monoclinic NbTeSe (Cm, monoclinic) by r2SCAN+D3(BJ)-ATM -> formation energy -0.7 eV/atom
trigonal BaCa2MgSn2O8 (P-3, trigonal) by optPBE-vdW -> formation energy -2.5 eV/atom
monoclinic FrRbO4 (C2/m, monoclinic) by PBEsol -> formation energy -0.8 eV/atom
MgGePAs (I212121) by HSE06 -> formation energy -0.4 eV/atom
tetragonal Mn2Pd12BiSb (I4/mmm, tetragonal) by PBEsol -> formation energy -0.3 eV/atom
monoclinic Ca2Rh2Zn (C2/c, monoclinic) by MACE-MPA-0 (machine-learned potential) -> formation energy -0.5 eV/atom
monoclinic HfZr3Co4Zn2 (C2, monoclinic) by PET-OMat-S (machine-learned potential) -> formation energy -0.4 eV/atom
monoclinic Sc5Co2 (C2/c, monoclinic) by LDA (remark: doubtful: it includes the strain energy of another functional's geometry) -> formation energy -0.2 eV/atom
Ca3AuIn3Ge2 (P-62m) by r2SCAN -> formation energy -0.7 eV/atom
monoclinic Ge4C (C2/m, monoclinic) by PET-OMat-S (machine-learned potential) -> formation energy 0.4 eV/atom
Cs6AlSb3 (P21/m) by r2SCAN -> formation energy -0.6 eV/atom
monoclinic SrPbTa2O7 (C2, monoclinic) by WC (remark: doubtful: it includes the strain energy of another functional's geometry) -> formation energy -2.7 eV/atom
CdHgZn2Se4 (Pm) by PBEsol+D3(BJ) -> formation energy -0.4 eV/atom
orthorhombic MgZnS2 (Pnma, orthorhombic) by HSE06 -> formation energy -1.2 eV/atom
corundum-type V2O3 (R-3c) by HSE06 (remark: doubtful: it includes the strain energy of another functional's geometry) -> formation energy -2.8 eV/atom [observed: formation enthalpy -1219 kJ/mol (298 K, Kubaschewski thermochemical tables)]
Co2Pt3Ni (P-3m1) by r2SCAN+rVV10 -> formation energy -0.1 eV/atom
tetragonal Mg6AuGa (I4/mmm, tetragonal) by r2SCAN+D3(BJ) -> formation energy -0.2 eV/atom
tetragonal Cd2STe (I-42d, tetragonal) by r2SCAN -> formation energy -0.7 eV/atom
orthorhombic Rh5Si3 (Pbam, orthorhombic) by PBEsol -> formation energy -0.8 eV/atom
tetragonal Sr3CaCu2Sb2 (P-4m2, tetragonal) by SevenNet-l3i5+D3(BJ) (machine-learned potential) -> formation energy -0.5 eV/atom
hexagonal Zr5ZnPb3 (P63/mcm, hexagonal) by PBEsol -> formation energy -0.4 eV/atom
orthorhombic Cs2CuMnI2Cl4 (Fmmm, orthorhombic) by PBEsol -> formation energy -1.2 eV/atom
AuCu4Ag2In2 (C2/m) by LDA (remark: doubtful: it includes the strain energy of another functional's geometry) -> formation energy 0.0 eV/atom
rhombohedral TlInZrBr6 (R3, rhombohedral) by optB88-vdW -> formation energy -1.6 eV/atom